{"compound": "SrCa3Lu8O16", "space_group": "Pm", "method": "an estimate of Ce³⁺'s light (r2SCAN+U ΔSCF and a learned potential's force constants, scaled to measurement)", "estimated E_em (Ce³⁺, 5d→4f) [eV]": 2.48}
{"compound": "Y2BeAlBO7", "space_group": "P21", "method": "an estimate of Ce³⁺'s light (PBEsol ΔSCF and a learned potential's force constants, scaled to measurement)", "estimated E_em (Ce³⁺, 5d→4f) [eV]": 3.03}
{"compound": "Ba1 F2 S1 Sr1", "space_group": "Amm2", "method": "an estimate of Ce³⁺'s light (r2SCAN+U ΔSCF and a learned potential's force constants, scaled to measurement)", "estimated E_em (Ce³⁺, 5d→4f) [eV]": 3.33}
{"compound": "La2B8O15", "space_group": "P2/c", "method": "an estimate of Ce³⁺'s light (r2SCAN+U ΔSCF and a learned potential's force constants, scaled to measurement)", "estimated E_em (Ce³⁺, 5d→4f) [eV]": 3.59}
{"compound": "Ca3MgHfSi3O12", "space_group": "Ia-3", "method": "an estimate of Ce³⁺'s light (PBEsol ΔSCF and a learned potential's force constants, scaled to measurement)", "estimated E_em (Ce³⁺, 5d→4f) [eV]": 2.41}
{"compound": "Gd1 N4 Na1 Si2", "space_group": "Pca2_1", "method": "an estimate of Ce³⁺'s light (r2SCAN+U ΔSCF and a learned potential's force constants, scaled to measurement)", "estimated E_em (Ce³⁺, 5d→4f) [eV]": 2.09}
{"compound": "Gd1 K3 O6 Sc2", "space_group": "C2/m", "method": "an estimate of Ce³⁺'s light (r2SCAN+U ΔSCF and a learned potential's force constants, scaled to measurement)", "estimated E_em (Ce³⁺, 5d→4f) [eV]": 1.79}
{"compound": "O5 Si1 Sr3", "space_group": "P4/ncc", "system": "site: Sr1", "method": "an estimate of Ce³⁺'s light (r2SCAN+U ΔSCF and a learned potential's force constants, scaled to measurement)", "estimated E_em (Ce³⁺, 5d→4f) [eV]": 2.57}
{"compound": "Ba2LuSi2O6F3", "space_group": "P4/mmm", "method": "an estimate of Ce³⁺'s light (r2SCAN+U ΔSCF and a learned potential's force constants, scaled to measurement)", "estimated E_em (Ce³⁺, 5d→4f) [eV]": 3.29}
{"compound": "ordered Ba0.5Sr0.5O2", "space_group": "C2/m", "method": "an estimate of Ce³⁺'s light (r2SCAN+U ΔSCF and a learned potential's force constants, scaled to measurement)", "estimated E_em (Ce³⁺, 5d→4f) [eV]": 2.70}
{"compound": "Sr2Ca(BO3)2", "space_group": "C2/m", "method": "an estimate of Ce³⁺'s light (PBEsol ΔSCF and a learned potential's force constants, scaled to measurement)", "estimated E_em (Ce³⁺, 5d→4f) [eV]": 2.38}
{"compound": "C3 La1 Li3 N6", "space_group": "R3c", "method": "an estimate of Ce³⁺'s light (r2SCAN+U ΔSCF and a learned potential's force constants, scaled to measurement)", "estimated E_em (Ce³⁺, 5d→4f) [eV]": 2.97}
{"compound": "Ba2 Ca2 N6 Si2 Sr1", "space_group": "C2/c", "method": "an estimate of Ce³⁺'s light (r2SCAN+U ΔSCF and a learned potential's force constants, scaled to measurement)", "estimated E_em (Ce³⁺, 5d→4f) [eV]": 0.88}
{"compound": "Gd1 H3 Lu2 O3", "space_group": "Pnma", "method": "an estimate of Ce³⁺'s light (PBEsol ΔSCF and a learned potential's force constants, scaled to measurement)", "estimated E_em (Ce³⁺, 5d→4f) [eV]": 2.20}
{"compound": "Al3 Ba1 Li1 N4", "space_group": "I4_1/a", "method": "an estimate of Ce³⁺'s light (r2SCAN+U ΔSCF and a learned potential's force constants, scaled to measurement)", "estimated E_em (Ce³⁺, 5d→4f) [eV]": 2.18}
{"compound": "At4 Ca1 Fr2", "space_group": "I4/mmm", "method": "an estimate of Ce³⁺'s light (PBEsol ΔSCF and a learned potential's force constants, scaled to measurement)", "estimated E_em (Ce³⁺, 5d→4f) [eV]": 3.00}
{"compound": "Li2 O4 Si1 Sr1", "space_group": "P3_121", "method": "an estimate of Ce³⁺'s light (r2SCAN+U ΔSCF and a learned potential's force constants, scaled to measurement)", "estimated E_em (Ce³⁺, 5d→4f) [eV]": 3.05}
{"compound": "Li8Ba3Ca3Si4N12", "space_group": "P2", "method": "an estimate of Ce³⁺'s light (r2SCAN+U ΔSCF and a learned potential's force constants, scaled to measurement)", "estimated E_em (Ce³⁺, 5d→4f) [eV]": 1.80}
{"compound": "Cs2 Lu1 S8 Si2 Y1", "space_group": "C2", "method": "an estimate of Ce³⁺'s light (PBEsol ΔSCF and a learned potential's force constants, scaled to measurement)", "estimated E_em (Ce³⁺, 5d→4f) [eV]": 2.57}
{"compound": "Ba1 Ca1 Cs4 H8", "space_group": "Cmmm", "method": "an estimate of Ce³⁺'s light (r2SCAN+U ΔSCF and a learned potential's force constants, scaled to measurement)", "estimated E_em (Ce³⁺, 5d→4f) [eV]": 1.82}
{"compound": "γ-Y2Si2O7", "space_group": "P21/c", "method": "an estimate of Ce³⁺'s light (r2SCAN+U ΔSCF and a learned potential's force constants, scaled to measurement)", "estimated E_em (Ce³⁺, 5d→4f) [eV]": 3.34}
{"compound": "Ca3 Li4 N6 Si2", "space_group": "C2/m", "method": "an estimate of Ce³⁺'s light (r2SCAN+U ΔSCF and a learned potential's force constants, scaled to measurement)", "estimated E_em (Ce³⁺, 5d→4f) [eV]": 1.45}
{"compound": "Na1 S7 Si1 Y3", "space_group": "P6_3", "method": "an estimate of Ce³⁺'s light (PBEsol ΔSCF and a learned potential's force constants, scaled to measurement)", "estimated E_em (Ce³⁺, 5d→4f) [eV]": 2.58}
{"compound": "Al2 Ca2 N4 Sr1", "space_group": "C2", "method": "an estimate of Ce³⁺'s light (PBEsol ΔSCF and a learned potential's force constants, scaled to measurement)", "estimated E_em (Ce³⁺, 5d→4f) [eV]": 1.67}